Simulation summary

[PBE] cubic Heusler GaMnNi2, (001) plane strained biaxially by -1%: D(E) averaged from about 0.2 eV below to about 0.2 eV above EF = 0.700 states/eV per atom, ⟨vF⟩ = 4.125 10⁵ m/s, spin polarisation near the Fermi level = -33.74 %, maximum local spin moment = 3.302 Bohr magnetons, E_strain = -0.074 meV per atom, mean in-plane stress σ∥ (positive = tensile) = 0.039 GPa; vs measured: unstrained GaMnNi2 (L2_1, Fm-3m): ordered moment = 2.74 μB (for Mn, extrapolated to 0 K, polarised neutron scattering)
[PBE] orthorhombic Si2Sn (Imm2, #44), under +1.12% shear between [010] and [001]: mean distance to the closest neighbouring atom = 2.454 Å, smallest first-neighbour distance of tin = 2.597 Å, longest center-to-vertex distance in the Sn coordination polyhedron = 2.634 Å
[PBE] calcite lutetium orthoborate (R-3c, #167), lattice parameters set to InBO3 values (remark: without LO-TO splitting): maximum zone-center phonon frequency (no LO-TO splitting) = 1258 1/cm
[GFN1-xTB (tight binding)] orthorhombic Al3AsP2 (Imm2, #44): Debye temperature derived from elastic moduli = 423.8 K
[RPBE] zinc-blende AlP (F-43m): one-third of the trace of the high-frequency dielectric tensor = 8.005, mean long-wavelength refractive index = 2.829, birefringence (ne − no) = 0.000; vs measured: electronic permittivity = 7.56, refractive index = 3 (zincblende, 300 K)
[WC] LiBiF6 (R-3): heat of formation = -2.2 eV per atom
[PBE] Ta2O5 (I4/mmm), at 10 GPa: relative change in volume ΔV/V0 = -6.460 %
[PBEsol] hexagonal As3Ga3MgMn6 (P-6m2, #187): D(E) averaged from about 0.4 eV below to about 0.4 eV above EF = 0.608 states/eV per atom, spin polarisation near the Fermi level = -13.54 %, maximum local spin moment = 2.193 Bohr magnetons
[PBEsol] monoclinic Ge4Ni3Pd (Pm, #6), -1.5% [001] uniaxial strain: longest center-to-vertex distance in the Pd coordination polyhedron = 2.831 Å, mean lateral strain ε_lat = 0.496 %
[LDA] monoclinic Bi2Ge2Se5 (Cm, #8) (remark: doubtful: it includes the strain energy of another functional's geometry): heat of formation = -0.2 eV per atom
[LDA] monoclinic gallium sesquitelluride (Cc, #9): heat of formation = -0.2 eV per atom; vs measured: Ga2Te3 (F-43m): formation enthalpy = -193 kJ/mol, or -0.40006 eV/atom (298 K, calorimetry)
[PBE] tetragonal BaIn4Si3 (P4/mmm, #123): heat of formation = 0.0 eV per atom
[PBEsol] monoclinic Cd2O6SSe (Pm, #6): average distance from the Cd site to its 9 nearest neighbors = 2.598 Å
[LDA] PbGe2SiTe5 (P3m1) (remark: doubtful): D(E) averaged from about 0.2 eV below to about 0.2 eV above EF = 0.450 states/eV per atom
[PBEsol] rhombohedral ordered Cd0.5Zn0.5S (R3m, #160), (10-10) plane strained biaxially by -1%: V/N = 22 Å3/atom
[PBE] tetragonal ordered MnVGe0.5Si0.5 (P4mm, #99) (remark: not the ground state): net magnetization = 0.5 μB/atom
[LDA] orthorhombic ordered In0.75Ga0.25As0.75Sb0.25 (Amm2, #38): V/N = 28 Å3/atom
[SevenNet-l3i5 (machine-learned potential)] hexagonal C2NbV (P-6m2, #187): elastic modulus C44 = 74.45 GPa, Poisson's ratio from the Hill-averaged bulk and shear moduli = 0.373
[PBEsol] cuprite (red copper oxide): V/N = 13 Å3/atom; vs measured: volume = 12.96 Å³/atom (diffraction)
[r2SCAN] Na3Li2FeF8 (R-3m): maximum local spin moment = 4.290 Bohr magnetons
[PBEsol] trigonal ordered MgS0.75Te0.25 (P3m1, #156): elastic modulus C13 = 35.94 GPa, elastic modulus C33 = 74.82 GPa, elastic modulus C44 = 13.18 GPa, Poisson's ratio from the Hill-averaged bulk and shear moduli = 0.359, aggregate compressional wave velocity VP = 5.163 km s⁻¹, transverse acoustic velocity vT in polycrystalline form = 2.422 km s⁻¹
[PBE] rhombohedral sodium tetrafluoroscandate (R-3m, #166): static relative permittivity = 18
[PBE+D3(BJ)] TaWMo2Se8 (Pmm2), +3% biaxial strain in the (010) plane: longest center-to-vertex distance in the Ta coordination polyhedron = 2.591 Å, (010) out-of-plane strain = -1.066 %
[TPSS] Pd3In2Bi2 (C2/m): D(E) averaged from about 0.2 eV below to about 0.2 eV above EF = 0.427 states/eV per atom